Calculations on MgZnGeSb2 in P-6m2 with PET-MAD-S 1.6 (machine-learned potential) (remark: without LO-TO splitting) yield an ω_max(Γ) of 243 1/cm.
With PET-OMat-S (machine-learned potential), we obtain for tetragonal SnSi4Ge5 in No. 119 (-3.6% biaxial (001) strain at constant perpendicular cell length) (remark: without LO-TO splitting) an ω_max(Γ) of 418 1/cm.
Calculations on TiN in Fm-3m (on the lattice of ZrN) with PET-OMat-S (machine-learned potential) (remark: without LO-TO splitting) yield an ω_max(Γ) of 252 1/cm.
With PET-OMat-S (machine-learned potential), we obtain for Rb2Cu2Cl3Br3 in Cm (remark: without LO-TO splitting) an ω_max(Γ) of 274 1/cm.
Calculations on monoclinic HfTiS2Se2 in No. 5 with PET-OMat-S (machine-learned potential) (remark: without LO-TO splitting) yield an ω_max(Γ) of 389 1/cm.
With PBEsol, we obtain for anti-CdI2-type Ag2O (remark: without LO-TO splitting) an ω_max(Γ) of 329 1/cm. Experimentally, Ag2O (Pn-3m) has a highest zone-centre phonon of 540 cm⁻¹ (powder, 300 K, far-infrared absorption).
Calculations on fluorite-type CoSi2 in No. 225 with GFN1-xTB (tight binding) (remark: without LO-TO splitting) yield an ω_max(Γ) of 336 1/cm.
Calculations on trigonal HgZnSe2 in No. 156 with Stillinger-Weber (force field) (remark: without LO-TO splitting) yield an ω_max(Γ) of 317 1/cm.
Calculations on L12 TiCo3 with EAM (force field) (remark: without LO-TO splitting) yield an ω_max(Γ) of 328 1/cm.
Calculations on Sn2Si3O10 in C2 with MACE-MPA-0 (machine-learned potential) (remark: without LO-TO splitting) yield an ω_max(Γ) of 1038 1/cm.
With PBEsol, we obtain for cubic ZrSiO4 in No. 216 (remark: without LO-TO splitting) an ω_max(Γ) of 1049 1/cm. In experiments on ZrSiO4 (zircon, tetragonal, I41/amd), the highest zone-centre phonon is 1008 cm⁻¹ (Raman spectroscopy).
Calculations on rhombohedral In2Ga2SbAs3 in No. 160 with PET-OMat-S (machine-learned potential) (remark: without LO-TO splitting) yield an ω_max(Γ) of 239 1/cm.
With rigid-ion Morse (force field), we obtain for TiO2 in P42/mnm (on the lattice of SnO2) (remark: without LO-TO splitting) an ω_max(Γ) of 734 1/cm. In the lab, unstrained TiO2 (rutile, P42/mnm) shows a highest zone-centre phonon of 826 cm⁻¹ (Raman).
With PBE+D3(BJ), we obtain for rhombohedral Al2NP in No. 160 (uniaxial strain ε = +0.5% along [11-20]) (remark: without LO-TO splitting) an ω_max(Γ) of 646 1/cm.
With SevenNet-0 (machine-learned potential), we obtain for hexagonal VTa2N3 in No. 187 (remark: without LO-TO splitting) an ω_max(Γ) of 561 1/cm.
With PET-OMat-S (machine-learned potential), we obtain for Pb2ZrTiO6 in P4mm (+2.4% biaxial strain in the (001) plane, other dimensions held) (remark: without LO-TO splitting) an ω_max(Γ) of 803 1/cm.
With PBEsol, we obtain for orthorhombic Al4PAs2Sb in No. 25 (+3% biaxial strain parallel to (001)) (remark: without LO-TO splitting) an ω_max(Γ) of 402 1/cm.
With MACE-MPA-0 (machine-learned potential), we obtain for tetragonal SrTaRu2Si2 in No. 99 (remark: without LO-TO splitting) an ω_max(Γ) of 331 1/cm.
Calculations on a sheet of CuBr2 with PET-OMat-S (machine-learned potential) (remark: without LO-TO splitting) yield an ω_max(Γ) of 234 1/cm.
With SevenNet-l3i5+D3(BJ) (machine-learned potential), we obtain for orthorhombic CuAlF4 in No. 65 (under 2 GPa) (remark: without LO-TO splitting) an ω_max(Γ) of 647 1/cm.
With MACE-MPA-0 (machine-learned potential), we obtain for cubic Rb2TaNbO6 in No. 225 (fixed K2TaNbO6 cell) (remark: without LO-TO splitting) an ω_max(Γ) of 869 1/cm.
With MACE-MPA-0 (machine-learned potential), we obtain for tetragonal NaSn2 in No. 139 (fixed NaIn2 cell) (remark: without LO-TO splitting) an ω_max(Γ) of 138 1/cm.
Calculations on tetragonal Li2SnWO6 in No. 83 with PET-OMAD-S (machine-learned potential) (remark: without LO-TO splitting) yield an ω_max(Γ) of 860 1/cm.
Calculations on tetragonal GeSiC2 in No. 115 (-2.25% biaxial strain parallel to (001)) with PBE (remark: without LO-TO splitting) yield an ω_max(Γ) of 797 1/cm.
With PET-MAD-S 1.6+D3(BJ) (machine-learned potential), we obtain for zinc-blende InAs in F-43m (remark: without LO-TO splitting) an ω_max(Γ) of 211 1/cm. When it is measured, the highest zone-centre phonon is 214.8 cm⁻¹.
Calculations on trigonal HgCdSe2 in No. 156 (under 1 GPa) with rev-vdW-DF2 (remark: without LO-TO splitting) yield an ω_max(Γ) of 180 1/cm.
Calculations on FeWSn2 in P21 with PET-OMat-S (machine-learned potential) (remark: without LO-TO splitting) yield an ω_max(Γ) of 219 1/cm.
With PBE, we obtain for rhombohedral GaAlP2 in No. 160 (fixed GaAlAs2 cell) (remark: without LO-TO splitting) an ω_max(Γ) of 362 1/cm.
Calculations on hexagonal ZnS in No. 181 with PBE (remark: without LO-TO splitting) yield an ω_max(Γ) of 316 1/cm. Experimentally, ZnS (F-43m) has a highest zone-centre phonon of 277 cm⁻¹ (Raman scattering at room temperature).
Calculations on a two-dimensional crystal of WMoS4 (uniaxial strain εyy = +3%, y in-plane and ⊥ shortest lattice vector) with Stillinger-Weber (force field) (remark: without LO-TO splitting) yield an ω_max(Γ) of 498 1/cm.
With PET-OMat-S (machine-learned potential), we obtain for cubic Ni3Al in No. 225 (fixed Ni3Sn cell) (remark: without LO-TO splitting) an ω_max(Γ) of 244 1/cm.
Calculations on a two-dimensional crystal of TiSnSe4 (-1.5% equibiaxial in-plane strain) with PBEsol (remark: without LO-TO splitting) yield an ω_max(Γ) of 279 1/cm.